Calculated properties

AuVF7 [C2/m, No. 12] by r²SCAN+U → ΔEf -2.15 eV atom⁻¹
MgB4 [Pnma] by r²SCAN+rVV10 → volume 8.9 A^3/atom [observed: volume 9.04 Å³/atom (diffraction)]
Li2Pd3As2O12 [P-1, No. 2] by DFT (r2SCAN) → calculated min. direct gap 1.78 eV
Ca3Ag4Pb2 [P-6m2, No. 187] by DFT (r2SCAN) → ΔEf -0.39 eV atom⁻¹
Sr2MnOF5 [C2/m, No. 12] by r²SCAN+U → ΔEf -3.50 eV atom⁻¹
Rb3K3Fe2F12 [Ia-3d, No. 230] by r²SCAN+U → ΔEf -2.87 eV atom⁻¹
NbSn2 [Fddd, No. 70] by DFT-PBE → volume 22.8 A^3/atom [observed: volume 22.12 Å³/atom (diffraction)]
GaOCl [Pca21], orbitals: Cl Ga O by r²SCAN+D4 → energy cost of exfoliation per unit area (ΔE_exf) 9.9 meV/Å^2, monolayer VBM Cl(s) fraction 0.0 %, Cl p contribution to the monolayer valence band maximum 95 %, monolayer VBM Ga(s) fraction 0.0 %, Ga p contribution to the monolayer valence band maximum 1 %, monolayer VBM O(s) fraction 0.0 %
YNi [Cmcm, No. 63] by DFT (r2SCAN) → volume 20.1 A^3/atom [observed: YNi (Pnma): volume 20.34 Å³/atom (diffraction)]
CaSiF6 [R-3, No. 148] by hybrid DFT (HSE06) → calculated min. direct gap 9.72 eV, crystal density 2.49 g/cm³, decomposition energy ΔEd (compound minus competing phases) -68 meV atom⁻¹ [observed: CaSiF6 (tetragonal): density 2.662 g/cm³]
KAlTe2 [I-4m2, No. 119] by DFT (r2SCAN) → volume 33.2 A^3/atom
BiOF [P4/nmm, No. 129] by hybrid DFT (HSE06) → calculated energy gap 3.27 eV [observed: band gap 3.4 eV]